Experimentally, K2PtC2 (P-3m1) has a = 5.123 Å (298 K, neutron powder diffraction).
Q: What does GGA-PBE give for K₂PtC₂ (P-3m1, no. 164)?
A: The unit cell dimension a is 5.216 Å, the length of lattice vector c is 5.221 Å, the ρ_calc is 4.013 g cm⁻³, the average nearest-neighbor distance is 2.129 Å, the shortest Pt–X distance (X in the first shell) is 1.972 Å and the maximum first-shell Pt–neighbour separation r_max is 1.972 Å.

Q: What does GGA-PBEsol give for VTi₂ZrN₄ (P2/m, no. 10) (+2% biaxial strain in the (010) plane)?
A: The unit cell dimension a is 5.314 Å, the unit-cell parameter b is 2.992 Å, the length of lattice vector c is 5.369 Å, the ρ_calc is 6.068 g cm⁻³, the average nearest-neighbor distance is 2.128 Å and the shortest Ti–X distance (X in the first shell) is 2.089 Å.

Task: estimate the GGA-PBE result for SrScCu₁₀ (P6/mmm, no. 191) (+3% uniaxial strain along [0001]).
Answer: unit cell dimension a 5.039 Å, length of lattice vector c 8.448 Å, ρ_calc 6.865 g cm⁻³, average nearest-neighbor distance 2.600 Å, shortest Sr–X distance (X in the first shell) 2.909 Å and maximum first-shell Sr–neighbour separation r_max 3.317 Å

Task: estimate the GGA-PBEsol result for Bi₂RuFeO₆ (R3, no. 146).
Answer: unit cell dimension a 5.619 Å, length of lattice vector c 13.31 Å, ρ_calc 9.179 g cm⁻³ and average nearest-neighbor distance 2.072 Å

Q: What does GGA-PBEsol give for NaLaS₂ (R-3m, no. 166) (at 4.5 GPa)?
A: The unit cell dimension a is 4.114 Å, the length of lattice vector c is 18.49 Å, the ρ_calc is 4.155 g cm⁻³, the average nearest-neighbor distance is 2.826 Å and the mean distance between the lanthanum site and the 6 closest atoms is 2.821 Å.

Q: What does GGA-PBE give for Hf₂Ti₂C₃N (R-3m, no. 166) (-1.5% uniaxial strain along [0001])?
A: The unit cell dimension a is 3.187 Å, the length of lattice vector c is 30.33 Å, the ρ_calc is 9.386 g cm⁻³, the average nearest-neighbor distance is 2.217 Å, the shortest Hf–X distance (X in the first shell) is 2.220 Å and the maximum first-shell Hf–neighbour separation r_max is 2.296 Å.

Task: estimate the GGA-PBE result for Ca₂ZrTiO₆ (P4/mmm, no. 123) (at 6 GPa).
Answer: unit cell dimension a 3.989 Å, length of lattice vector c 7.910 Å, ρ_calc 4.160 g cm⁻³, average nearest-neighbor distance 2.104 Å, shortest Ti–X distance (X in the first shell) 1.884 Å and maximum first-shell Ti–neighbour separation r_max 1.994 Å

Task: estimate the PBE+D3(BJ) result for CdHg3Br8 (P-42m).
Answer: unit cell dimension a 5.912 Å, length of lattice vector c 11.40 Å, ρ_calc 5.640 g cm⁻³, average nearest-neighbor distance 2.652 Å, shortest Br–X distance (X in the first shell) 2.633 Å and maximum first-shell Br–neighbour separation r_max 2.668 Å

Task: estimate the GGA-PBEsol result for TiMo₂Ni₉ (R3m, no. 160) (-0.5% uniaxial strain along [0001]).
Answer: unit cell dimension a 5.022 Å, length of lattice vector c 18.78 Å, ρ_calc 9.327 g cm⁻³, average nearest-neighbor distance 2.489 Å, shortest Ni–X distance (X in the first shell) 2.455 Å and maximum first-shell Ni–neighbour separation r_max 2.622 Å

Q: What does r²SCAN give for ordered W₀.₅Mo₀.₅N (Pmma, no. 51) (+1% uniaxial strain along [010])?
A: The unit cell dimension a is 5.721 Å, the unit-cell parameter b is 2.876 Å, the length of lattice vector c is 4.919 Å, the ρ_calc is 12.63 g cm⁻³, the average nearest-neighbor distance is 2.174 Å and the shortest Mo–X distance (X in the first shell) is 2.194 Å.

Task: estimate the GGA-PBEsol result for Mn₃HgTe₄ (P-43m, no. 215) (at 2 GPa).
Answer: unit cell dimension a 6.207 Å, ρ_calc 6.080 g cm⁻³, average nearest-neighbor distance 2.672 Å and mean distance between the manganese site and the 4 closest atoms 2.655 Å

Task: estimate the GGA-PBE result for InGaAlN3 (Cm).
Answer: unit cell dimension a 12.11 Å, unit-cell parameter b 3.294 Å, length of lattice vector c 7.913 Å, ρ_calc 5.525 g cm⁻³, average nearest-neighbor distance 1.970 Å and β (conventional cell) 105.0 degrees

Q: What does GGA-PBE give for BaAg₂ZrTe₄ (Cmm2, no. 35) (+1% uniaxial strain along [100])?
A: The unit cell dimension a is 8.907 Å, the unit-cell parameter b is 10.61 Å, the length of lattice vector c is 6.039 Å, the ρ_calc is 5.556 g cm⁻³, the average nearest-neighbor distance is 2.849 Å and the shortest Zr–X distance (X in the first shell) is 2.731 Å.

Q: What does GGA-PBE give for VNbO₄ (Pmma, no. 51) (-1.5% uniaxial strain along [010])?
A: The unit cell dimension a is 6.127 Å, the unit-cell parameter b is 3.912 Å, the length of lattice vector c is 8.933 Å, the ρ_calc is 3.224 g cm⁻³, the average nearest-neighbor distance is 1.885 Å and the shortest V–X distance (X in the first shell) is 1.785 Å.

Task: estimate the r²SCAN result for TaVO₅ (Pm, no. 6) (at 1.5 GPa).
Answer: unit cell dimension a 3.769 Å, unit-cell parameter b 3.614 Å, length of lattice vector c 6.379 Å, ρ_calc 6.081 g cm⁻³, average nearest-neighbor distance 1.809 Å and relative volume variation -1.719 %

Q: What does GGA-PBEsol give for HfTiNbN₃ (I4mm, no. 107)?
A: The unit cell dimension a is 3.094 Å, the length of lattice vector c is 13.15 Å, the ρ_calc is 9.532 g cm⁻³ and the average nearest-neighbor distance is 2.124 Å.

Task: estimate the GGA-PBE result for PtNi₃Ti₂Si₂ (Pm, no. 6) (-1.2% uniaxial strain along [001]).
Answer: unit cell dimension a 4.790 Å, unit-cell parameter b 4.060 Å, length of lattice vector c 5.440 Å, ρ_calc 8.248 g cm⁻³, average nearest-neighbor distance 2.446 Å and shortest Pt–X distance (X in the first shell) 2.450 Å

Task: estimate the GGA-PBEsol result for BaY₂Zr (P-6m2, no. 187) (+0.5% uniaxial strain along [1-100]).
Answer: unit cell dimension a 3.542 Å, length of lattice vector c 11.80 Å, ρ_calc 5.285 g cm⁻³, average nearest-neighbor distance 3.323 Å, shortest Ba–X distance (X in the first shell) 3.522 Å and maximum first-shell Ba–neighbour separation r_max 3.930 Å

Q: What does GGA-PBE give for GaAlO3 (Cm) (+1% biaxial strain in the (100) plane)?
A: The unit cell dimension a is 12.07 Å, the unit-cell parameter b is 3.041 Å, the length of lattice vector c is 5.851 Å, the ρ_calc is 4.617 g cm⁻³, the average nearest-neighbor distance is 1.848 Å and the shortest O–X distance (X in the first shell) is 1.798 Å.

In the lab, CoCl2 (R-3m) shows a = 3.54 Å (CdCl2 type) and a density of 3.356 g/cm³ (CdCl2 type).
Q: What does rVV10 give for CdCl2-type CoCl2 (R-3m)?
A: The unit cell dimension a is 3.562 Å, the length of lattice vector c is 17.05 Å, the ρ_calc is 3.453 g cm⁻³ and the average nearest-neighbor distance is 2.455 Å.

Q: What does GGA-PBEsol give for a sheet of VTe2?
A: The unit cell dimension a is 3.501 Å, the average nearest-neighbor distance is 2.667 Å, the distance between the outermost atomic planes is 3.481 Å, the shortest Te–X distance (X in the first shell) is 2.667 Å and the maximum first-shell Te–neighbour separation r_max is 2.667 Å.

Task: estimate the GGA-PBE result for Ta₃Ga₂ (P4/mbm, no. 127) (+1% biaxial strain in the (110) plane).
Answer: unit cell dimension a 6.913 Å, length of lattice vector c 3.550 Å, ρ_calc 13.36 g cm⁻³, average nearest-neighbor distance 2.583 Å, shortest Ta–X distance (X in the first shell) 2.620 Å and maximum first-shell Ta–neighbour separation r_max 2.768 Å

Task: estimate the GGA-PBE result for NaNi3C (P6/mmm).
Answer: unit cell dimension a 5.157 Å and length of lattice vector c 4.936 Å

Q: What does r²SCAN give for KCdI₃ (Pm-3m, no. 221) (at 6 GPa)?
A: The unit cell dimension a is 5.602 Å, the ρ_calc is 5.026 g cm⁻³, the average nearest-neighbor distance is 3.033 Å, the shortest Cd–X distance (X in the first shell) is 2.801 Å, the maximum first-shell Cd–neighbour separation r_max is 2.801 Å and the relative volume variation is -16.17 %.

Q: What does r²SCAN give for Nb₃Ru₂Al₇ (Fmmm, no. 69) (-1% biaxial strain in the (100) plane)?
A: The unit cell dimension a is 5.507 Å, the unit-cell parameter b is 8.111 Å, the length of lattice vector c is 16.37 Å, the ρ_calc is 6.084 g cm⁻³, the average nearest-neighbor distance is 2.702 Å and the shortest Al–X distance (X in the first shell) is 2.708 Å.

Q: What does GGA-PBEsol give for Ti₂Mo₂CN (Imm2, no. 44) (-0.8% biaxial strain in the (100) plane)?
A: The unit cell dimension a is 4.198 Å, the unit-cell parameter b is 4.168 Å, the length of lattice vector c is 8.300 Å, the ρ_calc is 7.173 g cm⁻³, the average nearest-neighbor distance is 2.023 Å and the shortest N–X distance (X in the first shell) is 1.982 Å.

Q: What does GGA-PBEsol give for ordered Mg₀.₂₅Zn₀.₇₅O (P3m1, no. 156) (+2% biaxial strain in the (0001) plane)?
A: The unit cell dimension a is 3.316 Å, the length of lattice vector c is 10.13 Å, the ρ_calc is 4.895 g cm⁻³, the average nearest-neighbor distance is 1.988 Å, the shortest Mg–X distance (X in the first shell) is 1.980 Å and the maximum first-shell Mg–neighbour separation r_max is 1.995 Å.

Task: estimate the r2SCAN+D3(BJ) result for Ta2WMoS8 (Pmm2) (-1% biaxial strain in the (010) plane).
Answer: unit cell dimension a 3.220 Å, unit-cell parameter b 12.24 Å, length of lattice vector c 5.590 Å, ρ_calc 6.767 g cm⁻³, average nearest-neighbor distance 2.415 Å and shortest S–X distance (X in the first shell) 2.409 Å

As measured, unstrained H4MnO2Br2 (C2/m) has a density of 3.102 g/cm³ (single crystal, 298 K, X-ray density, X-ray Weissenberg).
Task: estimate the r²SCAN result for H₄MnO₂Br₂ (C2/m, no. 12) (+3% uniaxial strain along [010]) (remark: not the ground state).
Answer: unit cell dimension a 7.699 Å, unit-cell parameter b 9.146 Å, length of lattice vector c 3.874 Å, ρ_calc 3.105 g cm⁻³, average nearest-neighbor distance 1.419 Å and shortest O–X distance (X in the first shell) 0.976 Å

Q: What does GGA-PBE give for CuAlSSe (R3m) (-0.75% biaxial strain in the (11-20) plane)?
A: The unit cell dimension a is 3.865 Å, the length of lattice vector c is 19.12 Å, the ρ_calc is 4.036 g cm⁻³, the average nearest-neighbor distance is 2.281 Å, the shortest Se–X distance (X in the first shell) is 2.486 Å and the maximum first-shell Se–neighbour separation r_max is 2.494 Å.

In the lab, unstrained CdZnC4N4S4 (I-4) shows a = 11.135, c = 4.376 Å (X-ray diffraction).
Task: estimate the GGA-PBEsol result for CdZnC4N4S4 (I-4) (+2.4% uniaxial strain along [001]).
Answer: unit cell dimension a 10.99 Å, length of lattice vector c 4.793 Å, ρ_calc 2.353 g cm⁻³, average nearest-neighbor distance 1.459 Å, shortest C–X distance (X in the first shell) 1.175 Å and maximum first-shell C–neighbour separation r_max 1.175 Å

Q: What does r²SCAN give for ThSbTe (P4/nmm, no. 129)?
A: The unit cell dimension a is 4.450 Å, the length of lattice vector c is 9.175 Å, the ρ_calc is 8.802 g cm⁻³, the average nearest-neighbor distance is 3.242 Å, the shortest Te–X distance (X in the first shell) is 3.297 Å and the maximum first-shell Te–neighbour separation r_max is 3.365 Å.